## C4 Ti3 W1 in P-6m2
HSE12 results
density of states within about 0.2 eV of the Fermi level: 0.501 states/eV per atom

## TaGe in I41/amd
r2SCAN results
density of states within about 0.2 eV of the Fermi level: 0.698 states/eV per atom
mean Fermi velocity: 4.974 10⁵ m/s
Drude plasma energy (mean over directions): 6.154 eV
Drude plasma energy (in the basal plane): 6.239 eV
Drude plasma energy (along c): 5.981 eV
resistivity times mean free path, ρλ (mean over directions): 8.232 10⁻¹⁶ Ω m²

## alpha-GeTe in R3m, +0.75% shear strain between [0001] and [1-100]
AM05 results
lowest optical phonon at the zone centre (negative if imaginary): 76.02 cm⁻¹

## Cu1 Fe1 Zn6 in P4/mmm
PBEsol results
remark: not the ground state
volume: 12.8 Å³/atom

## Ca1 Ru1 S6 Sr2 in I4/m
SevenNet-0 (machine-learned potential) results
elastic constant C44: 16.92 GPa
Poisson's ratio (Hill average): 0.381
longitudinal speed of sound in a polycrystal: 4.685 km/s
transverse speed of sound in a polycrystal: 2.055 km/s
elastic Debye temperature: 244.2 K

## O8 Pb2 Si1 Sn1 in C2/m
PET-OMAD-S (machine-learned potential) results
volume: 11.9 Å³/atom

## Al1 Ba1 Ga1 Se6 Si1 in P1
SOGGA11 results
remark: doubtful
hole mass (harmonic mean over directions): 1.032 m_e

## Bi1 Ca1 Li1 in P63mc
PBE0 results
theoretical smallest direct gap: 1.964 eV

## Mg5 Sr1 in P6/mmm
HISS results
theoretical band gap: 0.00 eV

## In2S2Te in I41md
HSE06 results
volume: 32.7 Å³/atom

## Ag2 S1 in C2/m
HSE06+D3(BJ) results
volume: 18.7 Å³/atom
measured: Ag2 S1 (P21/c): volume 18.93 Å³/atom (diffraction)

## As1 Ga1 In1 Sb1 in Pmn21
SCAN+rVV10 results
remark: doubtful: it includes the strain energy of another functional's geometry
energy of formation: -0.19 eV/atom